Calculated properties

| Crystal | Space group | Method | Remark | Calculated energy gap [eV] | observed |
|---|---|---|---|---|---|
| Ta2VO6 | Pbcn | r2SCAN+U | - | 1.38 | - |
| LuScAl2O6 | Ibca | HSE06 | - | 6.02 | - |
| ZrSnSe3 | R-3 | HSE06 | - | 0.63 | ZrSnSe3 (orthorhombic needle-like phase, Pnma): band gap = 1.07 eV (powder, diffuse reflectance) |
| SrCa(O2)2 | C2/m | HSE06 | - | 4.20 | - |
| LaCoTeO6 | P312 | HSE06 | - | 4.51 | - |
| SrSe3 | P4/n | HSE06 | - | 1.98 | - |
| KTmO2 | P63/mmc | DD-RSH-CAM | 4f levels left out | 7.31 | - |
| AuPO4 | C2/c | HSE06 | - | 3.56 | - |
| Si7P8 | C2/m | HSEsol | - | 0.53 | - |
| 2H-GaSb | - | HSE06 | - | 0.71 | GaSb (P63mc): band gap = 0.84 eV (nanostructure, monochromated valence EELS onset) |
| SrAl2O(BO3)2 | P-6 | r2SCAN | - | 5.23 | - |
| Tl3IO6 | R3 | r2SCAN | - | 2.23 | - |
| CuGa(CN)4 | P-43m | r2SCAN+D4 | - | 4.39 | - |
| M-YTaO4 | C2/c | HSE06 | - | 5.74 | band gap = 5.0 eV (transmittance) |
| Te2Se | C2 | HSE06 | - | 0.87 | - |
| Si2O | P63/mmc | HSE06 | - | 0.00 | - |
| Li2HgSiTe4 | I-42m | HSE06+D3 | - | 1.73 | - |
| CuGaTeS | Cc | HSE06 | - | 1.63 | - |
| TlV3O8 | P21/m | r2SCAN | - | 2.14 | - |
| SiC3 | P42/nmc | GW (G0W0@r2SCAN) | - | 2.73 | - |
| ScTiSbO6 | P42nm | HSE06 | - | 3.69 | - |
| Na3Au2InO4 | I222 | HSE06 | - | 2.19 | - |
| LiAl3SiSb2 | P3m1 | DD-RSH-CAM with spin-orbit coupling | - | 1.02 | - |
| Tl2HgSnTe4 | I-42m | G0W0 with spin-orbit coupling | - | 0.55 | - |